Simulation summary

Formula; Symmetry; System; Functional; Remark; Result; experiment
Bi8Te3SeS2; Pm; -; rev-vdW-DF2; -; volume 31.9 Å³/atom; -
La4Ca3; I4/mmm; (101) surface, 3.7 Å slab; DFT (PBEsol); doubtful: the cells may differ in a second way, such as a distortion that only some of them made, so their differences needn't come from the stated change; surface energy 0.74 J/m2; -
PrBa2SbO6; R-3; (10-10) surface, 3.5 Å slab; r2SCAN meta-GGA; -; ionization energy 2.42 eV; -
α-VBiPbO5; -; -; LDA+U; -; "theoretical widest gap near the Fermi level 2.991 eV; theoretical gap between filled and empty levels 2.991 eV"; -
TlScK2Br6; R3; V_Br^{0} (site 2 of 2), 30-atom supercell; r2SCAN+D3(BJ)-ATM; doubtful: the cells may differ in a second way, such as a distortion that only some of them made, so their differences needn't come from the stated change; theoretical widest gap near the Fermi level 3.433 eV; -
AuV5; Cmmm; (100) surface, 8.7 Å slab; DFT (PBEsol); -; surface energy 2.58 J/m2; -
Ga3B15P16O2; Cm; two dopants in close proximity; DFT (PBEsol); -; density of states within about 0.4 eV of the Fermi level 0.058 states/eV per atom; -
LuYLa2O4Te2; Amm2; -; B3PW91; -; energy of mixing from LaYO2Te and LaLuO2Te in the I4mm structure -0.107 meV/atom; -
Hf3TaNb2C6; C2/m; -; PET-MAD-S 1.6 (machine-learned potential); -; bulk modulus 251 GPa; -
Ga6In2Se7S; Cm; -; r2SCAN+D3(BJ); -; formation energy -0.68 eV/atom; -
monoclinic NbFeO4; P2/c; Nb_i^{0}, 24-atom supercell; HSE06 hybrid DFT; doubtful: a label or description may not fit the structure that was computed; net spin moment of the cell 15 μB; -
MnAl; Pm-3m; (110) surface, 14.4 Å film; HSE06 hybrid DFT; -; work function 4.27 eV; -
SnPbMgSe3; P3m1; Pb_Se^{0} (next to 3 Mg and 3 Sn), 54-atom supercell; r2SCAN meta-GGA; doubtful: the moment doesn't fit the electron count, so bands are partly filled on this k-mesh; "net spin moment of the cell 1 μB; largest spin moment on one atom 0.188 μB"; -
CsPb2Cl5; Immm; (100) surface, 8.7 Å film; r2SCAN+rVV10; -; theoretical band gap 3.64 eV; CsPb2Cl5 (I4/mcm): optical gap = 4.27 eV (from a direct Tauc plot, at an unstated temperature, by optical absorption, on a thin single-crystal plate)
Co2Fe2Mn; P3m1; Al_Co (site 4 of 4), doped with 25% aluminum; DFT-LDA; -; "density of states within about 0.4 eV of the Fermi level 1.352 states/eV per atom; spin polarisation near the Fermi level 4.88 %; net spin moment of the cell 3.803 μB; largest spin moment on one atom 1.450 μB"; -
SnGe2; I41/amd; As substituting for Sn, 1 in 10; HSE06 hybrid DFT; -; substitution energy 0.41 eV; -